DFT results

We ran r2SCAN+D3(BJ)-ATM on LuCsO₂ (No. 194) (remark: without LO-TO splitting) and found that its highest-frequency Γ mode without LO–TO splitting is 488 cm⁻¹. When SnCd₄Se₃Te₂ (No. 160) (on the lattice of Pb4SnSe3Te2) is calculated with PET-OMAD-S (machine-learned potential) (remark: doubtful: a control may not isolate what it is meant to, or may not be quite as described; without LO-TO splitting), the highest-frequency Γ mode without LO–TO splitting is 142 cm⁻¹. We ran rVV10 on PtVTe₄ (No. 164) (remark: without LO-TO splitting) and found that its highest-frequency Γ mode without LO–TO splitting is 210 cm⁻¹. When manganese aluminum germanide (No. 107) (on the lattice of MnAlSi) is calculated with HSE06 (remark: without LO-TO splitting), the highest-frequency Γ mode without LO–TO splitting is 459 cm⁻¹. We ran HSE06 on Ni₂Al (No. 139) (remark: without LO-TO splitting) and found that its highest-frequency Γ mode without LO–TO splitting is 322 cm⁻¹. We ran PBEsol on SrAg₂I₄ (No. 12) (remark: without LO-TO splitting) and found that its highest-frequency Γ mode without LO–TO splitting is 137 cm⁻¹. When Mg₃Cd₂SSe₄ (No. 160) is calculated with r²SCAN (remark: without LO-TO splitting), the highest-frequency Γ mode without LO–TO splitting is 368 cm⁻¹. We ran PBEsol on Pd2InF8 (C2/m) (-0.5% uniaxial strain along [010]) (remark: without LO-TO splitting) and found that its highest-frequency Γ mode without LO–TO splitting is 585 cm⁻¹. When ZnMg₅Te₆ (No. 162) (+1% uniaxial strain along [0001]) is calculated with r²SCAN (remark: without LO-TO splitting), the highest-frequency Γ mode without LO–TO splitting is 288 cm⁻¹. When TaLiS₃ (No. 161) is calculated with r2SCAN+D3(BJ)-ATM (remark: without LO-TO splitting), the highest-frequency Γ mode without LO–TO splitting is 468 cm⁻¹. We ran PBE0-1/3 on SiGe (P63mc) (remark: without LO-TO splitting) and found that its highest-frequency Γ mode without LO–TO splitting is 432 cm⁻¹. When Si0.5Ge0.5 (diamond-type random alloy, Fd-3m) is measured, the highest zone-centre phonon is 490 cm⁻¹ (film, 300 K, Raman scattering). We ran HSE06 on Zn₃PdIr₂ (No. 65) (remark: without LO-TO splitting) and found that its highest-frequency Γ mode without LO–TO splitting is 231 cm⁻¹. We ran HISS on SnInSb₂ (No. 166) (remark: without LO-TO splitting) and found that its highest-frequency Γ mode without LO–TO splitting is 127 cm⁻¹. We ran HSE06 on Ga₂ZnMgBa (No. 119) (+1% uniaxial strain along [110]) (remark: without LO-TO splitting) and found that its highest-frequency Γ mode without LO–TO splitting is 225 cm⁻¹. When Cu₄Cs₄Te₃Se (No. 8) (-1.5% uniaxial strain along [100]) is calculated with PBEsol (remark: without LO-TO splitting), the highest-frequency Γ mode without LO–TO splitting is 311 cm⁻¹. When Nb₂W₂CN₃ (No. 38) is calculated with PBEsol (remark: without LO-TO splitting), the highest-frequency Γ mode without LO–TO splitting is 665 cm⁻¹.